Calculated properties

Ni3Sn4 (space group C2/m), (001) surface, 10.2 Å film
functional: PW91
DOS within ~0.2 eV of E_F: 0.609 states/eV per atom

CoPt, (001)-oriented film, film thickness ca. 9 Å, Miller–Bravais indices {10-10} in the hexagonal parent, Si substitution at the outermost Pt positions
functional: DFT-PBE
DOS within ~0.2 eV of E_F: 1.092 states/eV per atom
near-E_F spin polarization: -40.24 %
maximum spin magnetic moment on a single atom: 1.186 μB

(100)-oriented NiAgIn₄ surface (space group I422), 6.8 Å thick film
functional: DFT-PBE
DOS within ~0.2 eV of E_F: 0.484 states/eV per atom

(100)-oriented NbW₂ surface (space group I4/mmm), 4.8 Å thick film
functional: DFT-PBE
DOS within ~0.2 eV of E_F: 1.591 states/eV per atom

CoPd (space group Fd-3m)
functional: PW91
DOS within ~0.2 eV of E_F: 1.132 states/eV per atom
near-E_F spin polarization: -74.00 %
maximum spin magnetic moment on a single atom: 1.892 μB
measured: Co0.5Pd0.5 (alloy, Fm-3m): ordered moment 1.97 μB (for Co, magnetic diffuse neutron scattering)

titanium disulphide (space group P6₃/mmc)
functional: PBE+D3(BJ)
remark: doubtful
DOS within ~0.2 eV of E_F: 0.290 states/eV per atom

TiMoTe₄ (space group Pmn2₁), two-dimensional structure, number of layers: 2
functional: rev-vdW-DF2
DOS within ~0.2 eV of E_F: 0.649 states/eV per atom

(10-10)-oriented LiPt₂Sn surface (space group P6₃/mmc), 7.8 Å thick film
functional: DFT-PBE
remark: doubtful
DOS within ~0.2 eV of E_F: 0.428 states/eV per atom

B20 NiSi (space group P213), (001) surface, 6.7 Å film
functional: DFT-PBE
DOS within ~0.2 eV of E_F: 0.378 states/eV per atom

TiMoN₂ (space group P-3m1)
functional: DFT-PBE
DOS within ~0.2 eV of E_F: 0.295 states/eV per atom
average band velocity magnitude at E_F: 3.586 10⁵ m/s
Hill-averaged shear modulus G_H: 214.4 GPa
E_Hill: 523.2 GPa
elastic stiffness coefficient c11: 526.3 GPa
elastic stiffness coefficient c12: 177.2 GPa

TaRu₂Al (space group P4/mmm)
functional: DFT (r2SCAN)
DOS within ~0.2 eV of E_F: 0.201 states/eV per atom
average band velocity magnitude at E_F: 5.235 10⁵ m/s

(111)-oriented wolfram surface (space group Im-3m), 4.6 Å thick film
functional: DFT-PBEsol
remark: doubtful
DOS within ~0.2 eV of E_F: 0.594 states/eV per atom